First-principles data

According to SevenNet-0 (machine-learned potential), SrCaPb2O6 in P4/mmm has a volume of 15.5 Å³ per atom.

At the rigid-ion Morse (force field) level, TiZrBa2O6 in P4/mmm (-1.5% biaxial strain in the (001) plane) shows a volume of 13.6 Å³ per atom.

According to r2SCAN, TaLiS3 in R3c has a volume of 19.2 Å³ per atom.

At the PBEsol level, NaZnF3 (sodium zinc fluoride) in Pnma (-1.5% biaxial strain in the (001) plane) shows a volume of 11.5 Å³ per atom. As measured, unstrained NaZnF3 (Pnma) has a volume of 11.72 Å³/atom (293 K, diffraction).

At the PBEsol level, GeSiC2 in P3m1 shows a volume of 11.2 Å³ per atom.

According to PBEsol, ZnO (zinc oxide) in Cmc2_1 has a volume of 11.9 Å³ per atom. Measurements on ZnO (P63mc) find a volume of 11.90 Å³/atom (298 K, diffraction).

At the PET-OMAD-S (machine-learned potential) level, AlGaN2 in P3m1 (P3m1 order with 33% unlike pairs) shows a volume of 10.9 Å³ per atom.

At the rev-vdW-DF2 level, HgPbS2 in P3m1 shows a volume of 29.4 Å³ per atom.

At the PET-OMat-S (machine-learned potential) level, Au2Zr in I4/mmm shows a volume of 19.0 Å³ per atom.

According to PBE, ZnMgCl4 in Cmmm has a volume of 22.3 Å³ per atom.

At the MACE-MPA-0 (machine-learned potential) level, CoRuPt2Si4 in Pm (at 12 GPa) shows a volume of 13.4 Å³ per atom.

According to PBE, Ta2ScLuO8 in P2 has a volume of 12.3 Å³ per atom.

At the PET-OMat-S (machine-learned potential) level, SnSi2C3 in I-4m2 shows a volume of 12.2 Å³ per atom.

According to PBE, SnSiSe4 in C2 (-1.5% biaxial strain in the (010) plane) has a volume of 32.9 Å³ per atom.

At the PET-OMat-S (machine-learned potential) level, HfSi5N8 in I-4 shows a volume of 10.7 Å³ per atom.

According to PET-OMAD-S (machine-learned potential), SnPb3S2Se2 in Pmmm (-1% uniaxial strain along [100]) has a volume of 26.5 Å³ per atom.